{"formula": "KIBr₆", "sg": "C2/m, no. 12", "case": "substitutional barium impurity at the potassium site, 1 in 4", "xc": "PBEsol", "calculated largest eigenvalue gap in the neighborhood of the Fermi level [eV]": 0.680, "calculated energy gap between occupied and unoccupied states [eV]": 0.000}
{"formula": "K2PdCd2Cl8", "sg": "C2/m", "xc": "PBEsol", "remark": "doubtful", "effective mass of electrons [m_e]": 2.55}
{"formula": "RaSrBr₄", "sg": "R-3m, no. 166", "case": "neutral vacant bromine site (10-fold site), 24-atom cell, from the pure elements", "xc": "r2SCAN", "formation enthalpy [eV]": 4.38}
{"formula": "palladium(311)", "sg": "Fm-3m, no. 225", "case": "3.5 Å film", "xc": "vdW-DF-C09", "D(E) averaged from about 0.2 eV below to about 0.2 eV above EF [states/eV per atom]": 2.054}
{"formula": "L12 TiIr₃", "sg": "Pm-3m, no. 221", "case": "substitutional chromium impurity at the titanium site, 1 in 8", "xc": "r2SCAN", "substitution energy E_sub [eV]": 2.42}
{"formula": "Ga₄PAs₃", "sg": "Cm, no. 8", "case": "substitutional tellurium impurity at the arsenic site (site 6 of 6), 1 in 12", "xc": "HSE06", "calculated largest eigenvalue gap in the neighborhood of the Fermi level [eV]": 1.374, "calculated energy gap between occupied and unoccupied states [eV]": 0.000, "experiment": "Ga4PAs3 (alloy, F-43m): band gap = 1.72 eV (film, photoluminescence)"}
{"formula": "CaMg5La4", "sg": "P4/mmm", "case": "(110) surface, 11.1 Å film", "xc": "r2SCAN", "mean nearest-neighbour (NN) spacing [angstrom]": 3.364, "separation of the film's two opposite outermost atomic planes [angstrom]": 8.759, "closest atom–atom distance [angstrom]": 3.299}
{"formula": "Mn2TiS4", "sg": "Cm", "xc": "r2SCAN", "calculated band-gap energy [eV]": 0.00}
{"formula": "HgS", "sg": "Pmmn", "case": "(001) surface, 12.4 Å film", "xc": "r2SCAN", "vacuum work function [eV]": 5.38}
{"formula": "orthorhombic perovskite scandium aluminate(100)", "case": "10.4 Å film", "xc": "HISS", "remark": "doubtful: it includes the strain energy of another functional's geometry", "specific surface energy [J m-2]": 1.84}
{"formula": "In2PAs", "sg": "Cm", "case": "(010) surface, 10.6 Å film", "xc": "HSE06", "ionization energy [eV]": 5.42}
{"formula": "SrCu₂Sn", "sg": "P6₃/mmc, no. 194", "xc": "PET-OMAD-S (machine-learned potential)", "bulk modulus B [GPa]": 49}